{"formula": "tetragonal ZrS", "sg": "P4/nmm", "case": "+0.8% biaxial strain in the (110) plane", "xc": "rev-vdW-DF2", "remark": "doubtful", "Fermi velocity averaged over the Fermi surface [10⁵ m/s]": 4.721}
{"formula": "scrutinyite (PbO₂)", "case": "+1% uniaxial strain along [100]", "xc": "r²SCAN", "remark": "without LO-TO splitting", "highest Γ-point phonon frequency [1/cm]": 620, "observed": "unstrained PbO2 (P42/mnm): highest zone-centre phonon = 653 cm⁻¹ (Raman)"}